First-principles data

Calculations on Pd6Au2CdAg3 (space group I4mm, No. 107) with SevenNet-0 (machine-learned potential) (remark: without LO-TO splitting) yield a highest zone-center phonon of 166 cm-1.

With HISS, we obtain for Cs2PtCl2Br2 (space group Pmm2, No. 25) (-3% biaxial strain in the (001) plane) (remark: without LO-TO splitting) a highest zone-center phonon of 317 cm-1.

With r2SCAN+D3(BJ), we obtain for ordered CsNa1.5Li0.5Sb0.5As0.5 (space group Pm, No. 6) (remark: without LO-TO splitting) a highest zone-center phonon of 289 cm-1.

With PBEsol, we obtain for FrRbAg2Te2 (space group P-3m1, No. 164) (+1.12% shear strain between [11-20] and [1-100]) (remark: without LO-TO splitting) a highest zone-center phonon of 140 cm-1.

With r2SCAN, we obtain for Ca2Hf3O8 (space group C2/m, No. 12) (+0.75% shear strain between [100] and [010]) (remark: without LO-TO splitting) a highest zone-center phonon of 661 cm-1.

Calculations on SnHfSi2O8 (space group Cmmm, No. 65) with PET-OMat-S (machine-learned potential) (remark: without LO-TO splitting) yield a highest zone-center phonon of 825 cm-1.

With PBEsol, we obtain for BeNa2I3Br (space group Cm, No. 8) (remark: without LO-TO splitting) a highest zone-center phonon of 477 cm-1.

With PET-MAD-S 1.6 (machine-learned potential), we obtain for ordered Cd0.8Hg0.2Te (space group R3m, No. 160) (+4.5% shear strain between [11-20] and [0001]) (remark: without LO-TO splitting) a highest zone-center phonon of 158 cm-1.

Calculations on NaCl-type magnesium selenide with PET-OMat-S (machine-learned potential) (remark: without LO-TO splitting) yield a highest zone-center phonon of 178 cm-1.

Calculations on HfAgGa (space group P-6m2, No. 187) with PET-OMAD-S (machine-learned potential) (remark: without LO-TO splitting) yield a highest zone-center phonon of 221 cm-1.

With PBEsol, we obtain for Mg2HfTiO6 (space group R3) (-1.5% uniaxial strain along [0001]) (remark: without LO-TO splitting) a highest zone-center phonon of 764 cm-1.

With HSE06+D3, we obtain for lithium iodide (space group P-3m1, No. 164) (remark: without LO-TO splitting) a highest zone-center phonon of 289 cm-1. As measured, LiI (Fm-3m) has a highest zone-centre phonon of 144 cm⁻¹ (film, far-infrared transmission).

With r2SCAN, we obtain for Ta3WCo2 (space group Fmm2, No. 42) (+0.75% biaxial strain in the (001) plane) (remark: without LO-TO splitting) a highest zone-center phonon of 344 cm-1.

Calculations on ZnIr2Ga (space group Fm-3m, No. 225) (on the lattice of ZnCo2Ga) with AM05 (remark: without LO-TO splitting) yield a highest zone-center phonon of 313 cm-1.

Calculations on Au3Li (space group Pm-3m) (on the lattice of Au3Cu) with r2SCAN (remark: without LO-TO splitting) yield a highest zone-center phonon of 288 cm-1.

Calculations on HfNbIn (space group I4mm, No. 107) with PET-OMat-S (machine-learned potential) (remark: without LO-TO splitting) yield a highest zone-center phonon of 175 cm-1.

Calculations on Ta2RuCu (space group Cmmm, No. 65) with HSE06 (remark: without LO-TO splitting) yield a highest zone-center phonon of 221 cm-1.

With PET-OMat-S (machine-learned potential), we obtain for Ta4ZnPd5 (space group Cmmm, No. 65) (remark: without LO-TO splitting) a highest zone-center phonon of 203 cm-1.

With HISS+SOC, we obtain for ZrV3C4 (space group Pm-3m, No. 221) (remark: without LO-TO splitting) a highest zone-center phonon of 863 cm-1.

With revPBE0, we obtain for LaAuO3 (space group Ama2) (remark: without LO-TO splitting) a highest zone-center phonon of 675 cm-1.

Calculations on Sc3Y2N5 (space group Immm, No. 71) with PBEsol (remark: without LO-TO splitting) yield a highest zone-center phonon of 611 cm-1.

Calculations on NbW2Mo9 (space group Immm) (+0.75% biaxial strain in the (010) plane) with PET-OMat-S (machine-learned potential) (remark: without LO-TO splitting) yield a highest zone-center phonon of 254 cm-1.

With r2SCAN, we obtain for YZr2Al (space group P4/mmm, No. 123) (on the lattice of ScZr2Al) (remark: without LO-TO splitting) a highest zone-center phonon of 265 cm-1.

Calculations on Ga3InAs2Sb2 (space group Pmm2) with r2SCAN (remark: without LO-TO splitting) yield a highest zone-center phonon of 246 cm-1.